Simulation summary

At the GGA-PBEsol level, AlBNP (No. 156) (uniaxial strain ∥ [1-100]: -1.5%) shows a volume of 11.3 Å³/atom.
According to revPBE, rock salt SrSe (No. 225) (uniaxial strain ∥ [110]: -0.8%) has a volume of 32.1 Å³/atom. Measurements on unstrained SrSe (Fm-3m) find a volume of 30.23 Å³/atom (diffraction).
At the PBE+D2 level, cubic Rb2Te shows a volume of 50.2 Å³/atom.
At the Tersoff (force field) level, Ge5Si (P3m1) (+1.5% biaxial strain in the (11-20) plane) shows a volume of 22.7 Å³/atom.
At the GGA-PBEsol level, rock salt TaC (external pressure of 4 GPa) shows a volume of 10.8 Å³/atom. Experiment gives TaC (Fm-3m) at ambient pressure a volume of 11.04 Å³/atom (diffraction).
According to GGA-PBEsol, CdO (Fm-3m) has a volume of 13.0 Å³/atom. As measured, it has a volume of 12.95 Å³/atom (diffraction).
At the GGA-PBEsol level, B1 LiH (external pressure of 5 GPa) shows a volume of 7.0 Å³/atom. Experimentally, LiH (Fm-3m) at ambient pressure has a volume of 8.45 Å³/atom (diffraction).
According to PW91, antifluorite Rb2S (Fm-3m) has a volume of 39.5 Å³/atom. In experiments on Rb2S (Fm-3m), the volume is 37.31 Å³/atom (diffraction).
According to PET-OMAD-S (machine-learned potential), tungsten vanadium nitride (WVN) (No. 129) has a volume of 10.9 Å³/atom.
According to GGA-PBEsol, magnesium antimonide (Mg3Sb2) (No. 164) has a volume of 25.8 Å³/atom. In the lab, it shows a volume of 26.18 Å³/atom (diffraction).
At the GGA-PBEsol level, Ti2AgAl (I4/mmm) shows a volume of 16.0 Å³/atom.
At the MACE-MPA-0 (machine-learned potential) level, L12 TaCo3 (Pm-3m) shows a volume of 12.2 Å³/atom. Measurements on it find a volume of 12.36 Å³/atom (diffraction).
According to GGA-PBEsol, MoSi2-type Ti2Pd (No. 139) (ε_biax = -1.5% in the (001) plane) has a volume of 15.4 Å³/atom. Measurements on unstrained Ti2Pd (I4/mmm) find a volume of 16.00 Å³/atom (diffraction).
At the r²SCAN level, TiW3 (Cmmm) shows a volume of 15.9 Å³/atom.
At the GGA-PBEsol level, tantalum niobium boride (TaNb2B6) (No. 166) shows a volume of 9.1 Å³/atom.
According to PET-OMAD-S (machine-learned potential), m-ZrO2 has a volume of 11.6 Å³/atom. Measurements on ZrO2 (P21/c) find a volume of 11.73 Å³/atom (298 K, diffraction).